Simulation summary

formula, space group, system, measured, functional, remark, result
Co-Pt-Cu-Al compound CoPtCuAl3, P4mm, -, -, PBEsol, -, E_form -0.59 eV/atom
PbGeO4, I41md, -, -, PBEsol, -, calculated energy band gap 0.00 eV
rubidium platinum silicide (Rb2PtSi2), P-3m1, -, -, MS2, doubtful: the gap is so narrow that the bands may be crossed or inverted, calculated minimum direct energy gap 0.210 eV
cassiterite (SnO2), -, "+1% uniaxial strain along [001], other dimensions held", "unstrained SnO2 (rutile (cassiterite), P42/mnm): highest zone-centre phonon = 773 cm⁻¹ (Raman)", rigid-ion Morse (force field), without LO-TO splitting, highest phonon wavenumber at q = 0 (without LO–TO splitting) 848 cm^-1
w-BN, P63mc, +2% biaxial strain in the (10-10) plane, -, PBEsol, -, ΔE vs. the undeformed cell 14.22 meV atom⁻¹; average in-plane stress (tensile positive) 19.11 GPa
Ni-Ag-Cu compound NiAgCu2, P4/mmm, -, -, r2SCAN, without LO-TO splitting, highest phonon wavenumber at q = 0 (without LO–TO splitting) 240 cm^-1
BaPbSe2, P4/mmm, -, -, LDA, -, mean atomic volume 31.0 Å3/atom
Mg2Si, Fm-3m, -1.5% biaxial strain in the (001) plane, -, LDA, -, ΔE vs. the undeformed cell 4.531 meV atom⁻¹; average in-plane stress (tensile positive) -2.211 GPa
Zn-In compound Zn3In2, R-3m, -, -, PBEsol, -, calculated energy band gap 0.00 eV
HfSiC2, P3m1, -, -, PBE, -, mean atomic volume 13.2 Å3/atom
Si2GeSn, P-4m2, -0.5% biaxial strain in the (001) plane, -, r2SCAN, -, mean atomic volume 24.0 Å3/atom
rocksalt KI, -, at 1 GPa, "KI (Fm-3m) at ambient pressure: Poisson's ratio = 0.3, Debye temperature = 132 K (limit as T approaches 0 K); KI (rock salt, Fm-3m) at ambient pressure: longitudinal speed of sound = 2.536 km/s (single crystal, 295 K, Hill average of single-crystal constants, ultrasonic pulse), transverse speed of sound = 1.375 km/s (single crystal, 300 K, Hill average of single-crystal constants, ultrasonic pulse)", PBEsol, -, ν_VRH 0.320; polycrystalline longitudinal sound velocity 2.769 km/s; S-wave velocity of the polycrystalline material 1.425 km/s; ΘD (elastic) 138.6 K
rocksalt ScS, Fm-3m, -, resistivity = 20 μΩ cm (300 K), r2SCAN, -, ρ(300 K) 34.2 uOhm cm
zinc oxide (ZnO), -, +2.4% biaxial strain in the (0001) plane, unstrained ZnO (P63mc): band gap = 3.37 eV (300 K), PBE+D3(BJ), -, calculated energy band gap 1.03 eV
Na3As-type Li3P, -, +1% biaxial strain in the (11-20) plane, "unstrained Li3P (Na3As type, P63/mmc): a = 4.273, c = 7.595 Å; unstrained Li3P (hexagonal, P63/mmc): density = 1.43 g/cm³", PBEsol, -, cell parameter a 4.230 Å; lattice parameter c 7.584 Å; density 1.473 g/cc; nearest-neighbor distance averaged over all atoms 2.473 Å; distance from phosphorus to the closest atom in its first coordination shell 2.430 Å; longest center-to-vertex distance in the P coordination polyhedron 2.766 Å
copper aluminum gallium oxide (Cu3Al2GaO6), C2/m, -, -, PBEsol, -, isotropic shear modulus μ (Hill approximation) 74.84 GPa; Young's modulus E in the Hill approximation 196.8 GPa; highest phonon frequency at q = 0 for the cell used in the calculation 737.1 cm^-1; mixing enthalpy with respect to R-3m CuGaO2 and R-3m CuAlO2 5.408 meV atom⁻¹; ν_VRH 0.315; polycrystalline longitudinal sound velocity 7.073 km/s